DFT results

- orthorhombic LaPd4Zn (Cmmm), biaxially strained by -4.5% in the (100) plane, cell otherwise fixed: HSE (remark: without LO-TO splitting) highest-frequency Γ mode without LO–TO splitting 299 cm-1
- beta-cristobalite silica (I-42d), +1.5% (110) biaxial strain: non-SCC DFTB (tight binding) (remark: without LO-TO splitting) highest-frequency Γ mode without LO–TO splitting 1178 cm-1; vs expt.: unstrained SiO2 (P42/mnm): highest zone-centre phonon = 966.2 cm⁻¹ (Raman)
- Ti4SnS5Se5 (P3m1): r2SCAN+rVV10 (remark: without LO-TO splitting) highest-frequency Γ mode without LO–TO splitting 366 cm-1
- metacinnabar (mercury sulfide), biaxially strained by +3% in the (001) plane, cell otherwise fixed: PET-OMAD-S+D3(BJ) (machine-learned potential) (remark: without LO-TO splitting) highest-frequency Γ mode without LO–TO splitting 159 cm-1; vs expt.: HgS (F-43m): highest zone-centre phonon = 177 cm⁻¹ (film, optical spectra)
- rhombohedral Na3Ag3Sb2 (R-3m): PET-OMat-S (machine-learned potential) (remark: without LO-TO splitting) highest-frequency Γ mode without LO–TO splitting 205 cm-1
- trigonal aluminum monotelluride (AlTe) (P-3m1): PET-MAD-S 1.6+D3(BJ) (machine-learned potential) (remark: without LO-TO splitting) highest-frequency Γ mode without LO–TO splitting 443 cm-1
- Ta4Cr (R-3m): MACE-MPA-0 (machine-learned potential) (remark: without LO-TO splitting) highest-frequency Γ mode without LO–TO splitting 210 cm-1
- PdSb2 (Fm-3m): HSE (remark: without LO-TO splitting) highest-frequency Γ mode without LO–TO splitting 118 cm-1
- LaPt2Cu2 (P4/mmm): MACE-MPA-0 (machine-learned potential) (remark: without LO-TO splitting) highest-frequency Γ mode without LO–TO splitting 221 cm-1
- trigonal MoMn2O6 (P-31m): GGA-PBEsol (remark: doubtful; without LO-TO splitting) highest-frequency Γ mode without LO–TO splitting 689 cm-1
- rhombohedral Ga4P3As (R-3m), at the lattice parameters of In4P3As: HSE (remark: without LO-TO splitting) highest-frequency Γ mode without LO–TO splitting 182 cm-1
- monoclinic Ba3SrC8 (C2), strained +5.4% in shear between [100] and [010]: r²SCAN (remark: without LO-TO splitting) highest-frequency Γ mode without LO–TO splitting 1911 cm-1
- tetragonal Y2AsN (P4/mmm): WC (remark: without LO-TO splitting) highest-frequency Γ mode without LO–TO splitting 294 cm-1
- orthorhombic tin monoxide (SnO) (Pca21), pressure: 6 GPa: r2SCAN+rVV10 (remark: without LO-TO splitting) highest-frequency Γ mode without LO–TO splitting 493 cm-1
- HfTaNi4Si4 (Cmmm): HSE (remark: without LO-TO splitting) highest-frequency Γ mode without LO–TO splitting 537 cm-1
- trigonal KNaPH (P3m1): WC (remark: without LO-TO splitting) highest-frequency Γ mode without LO–TO splitting 2083 cm-1
- tetragonal Zn2AuCu (P4/mmm): GGA-PBEsol (remark: without LO-TO splitting) highest-frequency Γ mode without LO–TO splitting 195 cm-1
- monoclinic Sr2MgAlIn2 (Cm), +2.25% [010] uniaxial strain: r²SCAN (remark: without LO-TO splitting) highest-frequency Γ mode without LO–TO splitting 231 cm-1
- 2H-SnS2 (P-3m1), +1.5% shear strain between [0001] and [11-20]: PET-OMAD-S+D3(BJ) (machine-learned potential) (remark: doubtful: it relaxed to a cell whose proportions differ from the given one's by over 8%; without LO-TO splitting) highest-frequency Γ mode without LO–TO splitting 334 cm-1; vs expt.: unstrained SnS2 (P-3m1): highest zone-centre phonon = 339 cm⁻¹ (single crystal, room-temperature far-infrared reflectivity)
- triclinic ZnIn2S2Se2 (P1), pressure: 2 GPa: PET-OMat-S+D3(BJ) (machine-learned potential) (remark: without LO-TO splitting) highest-frequency Γ mode without LO–TO splitting 318 cm-1
- rhombohedral CsK2InCl6 (R3): HSE (remark: without LO-TO splitting) highest-frequency Γ mode without LO–TO splitting 265 cm-1
- PbLaAuSeTe2 (Cmcm), on the lattice of PbLaAgSeTe2: GGA-PBEsol (remark: without LO-TO splitting) highest-frequency Γ mode without LO–TO splitting 152 cm-1
- BaAuZn2Sn (I4mm): HSE (remark: without LO-TO splitting) highest-frequency Γ mode without LO–TO splitting 157 cm-1
- hexagonal diamond silicon: LDA (remark: without LO-TO splitting) highest-frequency Γ mode without LO–TO splitting 506 cm-1; vs expt.: highest zone-centre phonon = 516 cm⁻¹ (4-layer polytype, powder, Raman at room temperature)